Calculated properties

According to rev-vdW-DF2, a neutral yttrium-site vacancy in M'-YTaO₄ (P2/c, no. 13) (periodic cell with 24 atoms) has a calculated widest gap near the Fermi level of 3.302 eV and a calculated gap between filled and empty levels of 0.116 eV. Measurements on YTaO4 (P2/c) find an optical gap of 5.1 eV (at an unstated temperature, from absorption and luminescence, on a powder). According to DFT-PBE, a neutral chlorine-site vacancy in CsScCl₃ (P6₃/mmc, no. 194) (30-atom cell, chemical potentials of the pure elements) has a formation energy of 4.10 eV. According to DFT (LDA), the (010) surface of ordered PtIn₁.₅Al₀.₅ (Cmmm, no. 65) (slab thickness = 6.3 Å) (remark: doubtful: it includes the strain energy of another functional's geometry) has a surface energy of 1.45 J/m2. At the DFT (r2SCAN) level, the (100) surface of KCu₃S₂ (C2/m, no. 12) (slab thickness = 6.6 Å) shows a calculated band gap of 0.00 eV. Measurements on bulk KCu3S2 (C2/m) find a band gap of 1.46 eV (powder, UV-vis absorption).